DFT results

With r2SCAN+rVV10, we obtain for Al₂VTe₄ (R3̄m, No. 166) a volume per atom of 30 Å³/atom. Calculations on CsPr2Te2I3 (Cmcm) with r²SCAN yield a volume per atom of 46 Å³/atom. With r2SCAN+U, we obtain for In₂V₂O₇ (Fd3̄m, No. 227) a volume per atom of 11 Å³/atom. Calculations on CoTcN₂ (P6̄m2, No. 187) with r²SCAN yield a volume per atom of 10 Å³/atom. With r²SCAN, we obtain for Sc₃NiZn₂N (Fd3̄m, No. 227) a volume per atom of 15 Å³/atom. Calculations on CsAuO (I4/mmm, No. 139) with r²SCAN yield a volume per atom of 27 Å³/atom. Experimentally, it has a volume of 26.54 Å³/atom (diffraction). Calculations on AgRhTe₄ (P2/m, No. 10) (NM calculation) with r2SCAN+D4 yield a volume per atom of 26 Å³/atom. With r2SCAN+rVV10, we obtain for tetragonal chalcocite (Cu₂S) a volume per atom of 14 Å³/atom. Measurements on it find a volume of 15.02 Å³/atom (diffraction). Calculations on Ti3(CN2)N3 (Pmmm) with r²SCAN yield a volume per atom of 12 Å³/atom. With r2SCAN+rVV10, we obtain for Ca₃Be₂As₂S₂ (R3̄m, No. 166) a volume per atom of 20 Å³/atom. With r²SCAN, we obtain for PbAl₂O₄ (Cmcm, No. 63) a volume per atom of 14 Å³/atom. Experimentally, PbAl2O4 (P1) has a volume of 14.14 Å³/atom (diffraction). With r²SCAN, we obtain for Ba₂Sc₇Hf₂In₃C₃O₂ (P4mm, No. 99) a volume per atom of 20 Å³/atom.